Simulation summary

| crystal | symmetry | system | theory | calculated Eg (direct) [eV] | measured |
|---|---|---|---|---|---|
| hexagonal LiO | P63/mmc | (0001)-plane biaxial strain: -1.5% | GGA-PBEsol | 2.060 | unstrained LiO (P63/mmc): optical gap = 3.0 eV (powder, 295 K, UV/Vis diffuse reflectance) |
| Se6 Sn1 Ti1 Zr1 | - | atomically thin sheet | HSE | 1.190 | - |